Calculated properties

Crystal, Space group, Case, experiment, Functional, Result
Mg₃Si₄B₆F₄₀, P3̄, "gap: G0W0, wavelength: 150, thickness: 500", -, r2SCAN with independent particles and G0W0's gap, spread of the onset of absorption between polarisations 0.54 eV; absorption coefficient at 150 nm 0.00 per μm; limiting solar efficiency of a film 500 nm thick 0.0 %; electronic permittivity by independent particles 1.61; Abbe number 221.4
intermetallic Mn₃FeAl₄, P4/mmm, -, -, r2SCAN, calculated band gap 0.00 eV
(110)-oriented intermetallic CaLa₃NiPd₁₁ surface, Fmm2, no spin, -, r2SCAN, surface energy 1.19 J/m²
cesium magnesium beryllium fluoride (CsMgBe₃F₉), P6̄c2, (112̄0) surface, -, r2SCAN, surface energy 0.67 J/m²
AlSi₂Bi, P222₁, -, -, r2SCAN+rVV10, energy of formation 0.20 eV per atom
cobalt palladium sulfide (CoPd₃S), R3̄c, (011̄2) surface, -, r2SCAN, work function 5.25 eV
CrXeF₆, P2₁/c, -, -, r2SCAN+rVV10, energy of formation -1.97 eV per atom
aluminum rhodium oxide (Al₃RhO₆), R3, -, -, HSE06, calculated band gap 4.43 eV
yttrium indium oxide (YIn₃O₃), P3m1, no spin, -, r2SCAN, density 6.35 g/cm³; cohesive energy 4.83 eV/atom; states at Fermi level 0.104 per eV per atom
ordered Mg₀.₂₅Zn₀.₇₅Se, P4̄3m, "light: 450, lifetime: 1, gap: HSE06, bands: semilocal", -, "HSE06, with r2SCAN's spin-orbit correction", calculated band gap in the cell 2.52 eV
intermetallic BaLa₅Ga₃, P4, -, -, r2SCAN, energy of formation -0.47 eV per atom
iron oxide (Fe₂O₃), C2/m, -, "Fe2O3 (corundum-type alpha, R-3c): highest zone-centre phonon 610 cm⁻¹ (powder, Raman spectroscopy)", "harmonic phonons (r2SCAN+U+rVV10, with PBEsol+U's Born charges)", "lowest optical phonon at Γ (negative if imaginary) by r2SCAN+U 96 cm⁻¹; highest phonon at Γ without the LO shift by r2SCAN+U 572 cm⁻¹; lowest phonon among the waves that double the cell (negative if imaginary) by r2SCAN+U -66 cm⁻¹; most imaginary phonon (negative, or 0 if there is none) by r2SCAN+U -66 cm⁻¹; top of the phonon spectrum by r2SCAN+U 707 cm⁻¹"
Ta₂Hf₃Mg₂N₈H₂, R3̄m, -, -, "r2SCAN+rVV10, quasi-harmonic to first order", mean linear thermal expansion at 300 K by r2SCAN 7.5 10⁻⁶/K; mean linear thermal expansion from 300 to 1000 K by r2SCAN 9.4 10⁻⁶/K; mean Grüneisen parameter at 300 K by r2SCAN 0.91; thermal pressure coefficient at 300 K by r2SCAN 2.47 MPa/K; thermal expansion along a at 300 K by r2SCAN 5.6 10⁻⁶/K; thermal expansion along b at 300 K by r2SCAN 5.6 10⁻⁶/K
GeC, R3̄m, -, -, r2SCAN+rVV10, calculated band gap 0.66 eV
Mg5CBi2, Pnma, -, -, r2SCAN+rVV10, energy of formation -0.14 eV per atom
sodium chromium fluoride (Na₂CrF₄), P2₁/c, -, -, r2SCAN+U, energy of formation -2.87 eV per atom
Na4CdOF4, I4/mmm, -, -, HSE06, calculated band gap 1.56 eV
Al5GeV3SiO16, P1, -, -, HSE06, Young's modulus in HSE06 332 GPa; shear modulus in HSE06 131 GPa; bulk modulus 234 GPa
D019 PtCo₃, -, "u: 6.6, j: 0.84, double counting: fixed, bands: pbesol, kelvin: 573", -, "PBEsol+DMFT at 573 K with U = 6.6 eV, J = 0.84 eV and a fixed double counting, paramagnetic", "paramagnet's gap by DMFT 0.0 eV; mass enhancement by DMFT 2.20; electronic heat capacity coefficient γ by DMFT, per formula unit 71.1 mJ/(mol K²); paramagnet's largest lasting local moment along one axis by DMFT 0.90 μB; largest instantaneous local moment along one axis by DMFT 1.66 μB"
(110)-oriented ordered HgSn₀.₅Si₀.₅As₂ surface, I4̄, -, -, r2SCAN+rVV10, surface energy 0.63 J/m²
chromium hafnium nitride (CrHf₃N₅), P1̄, -, -, r2SCAN, volume 12.2 Å³ per atom
intermetallic Zr₃V₅Bi, Ama2, -, -, r2SCAN, bulk modulus 106 GPa
gallium tantalum oxide (Ga₂TaO₅), P1, -, -, r2SCAN, calculated least direct gap 3.49 eV
copper indium oxide (Cu₂In₂O₅), Pna2₁, -, -, r2SCAN, shear modulus 58 GPa; Young's modulus 154 GPa
(123̄2)-oriented intermetallic Ta₉Ir₂Cu surface, P3̄c1, -, -, r2SCAN, surface energy 2.89 J/m²
Be2TeSe, I-42d, -, -, r2SCAN+rVV10, volume 19.6 Å³ per atom
Nb2VMn6, P1, -, -, r2SCAN, energy of formation 0.02 eV per atom
intermetallic FePt₂, I4/mmm, -, -, r2SCAN, largest atomic moment 3.34 μB; magnetisation 1.05 T; size of the spin polarisation at Fermi level 41 %; lead of parallel spins over the best other order 14 meV per magnetic atom
lutetium iron cobalt silicide (LuFe₆Co₄Si₂), Immm, -, -, r2SCAN, energy of formation -0.26 eV per atom
magnesium manganese rhodium phosphide (MgMn₂Rh₂P₄), P2₁/m, -, -, r2SCAN+rVV10, states at Fermi level 0.395 per eV per atom
Al2Ge3N4, Cmc21, -, -, r2SCAN, net moment 0.00 μB per atom
barium silver arsenide (BaAgAs), P6₃/mmc, (101̄2) surface, -, r2SCAN, ionization potential 3.18 eV